Computed values

r2SCAN+rVV10 run on MoTe2O7 [P21/c] finished: mean atomic volume = 14.3 Å³ per atom; vs lab value: volume 14.51 Å³/atom (diffraction)
HSE run on Cd2Zn4(NH2)3F9 [Cmc21] finished: mean atomic volume = 11.9 Å³ per atom
r²SCAN run on dimanganese boride (Mn2B) [Cmcm] finished: mean atomic volume = 10.1 Å³ per atom; vs lab value: Mn2B (I4/mcm): volume 9.29 Å³/atom (diffraction)
r²SCAN run on Nd2Te3O12 [C2/c] finished: mean atomic volume = 13.4 Å³ per atom
r2SCAN+rVV10 run on NaAlS2 [P-4m2] finished: mean atomic volume = 22.5 Å³ per atom
r²SCAN run on Mn2AuTe6 [P21/c] finished: mean atomic volume = 27.7 Å³ per atom
r²SCAN run on TaW3N6 [P-31m] finished: mean atomic volume = 11.5 Å³ per atom
HSE06+D3 run on GeSi15C16 [P3m1] finished: mean atomic volume = 10.2 Å³ per atom
r²SCAN run on Co2Rh [Cmcm] finished: mean atomic volume = 12.0 Å³ per atom
r²SCAN run on VRu3Ir2 [Cmcm] finished: mean atomic volume = 13.6 Å³ per atom
r²SCAN run on C49 titanium disilicide [Cmcm] finished: mean atomic volume = 14.2 Å³ per atom; vs lab value: TiSi2 (Fddd): volume 14.14 Å³/atom (diffraction)
r²SCAN run on CsInF3 [Fm-3m] finished: mean atomic volume = 20.7 Å³ per atom
r²SCAN run on Rb2HfO2(O2) [C2/c] finished: mean atomic volume = 17.9 Å³ per atom
HSE run on thortveitite-type indium pyrosilicate finished: mean atomic volume = 12.0 Å³ per atom; vs lab value: volume 11.89 Å³/atom (300 K, diffraction)
r2SCAN+rVV10 run on ThNi3 [Cmcm] finished: mean atomic volume = 15.3 Å³ per atom
r²SCAN run on PbNdMgTaO6 [R3] finished: mean atomic volume = 12.8 Å³ per atom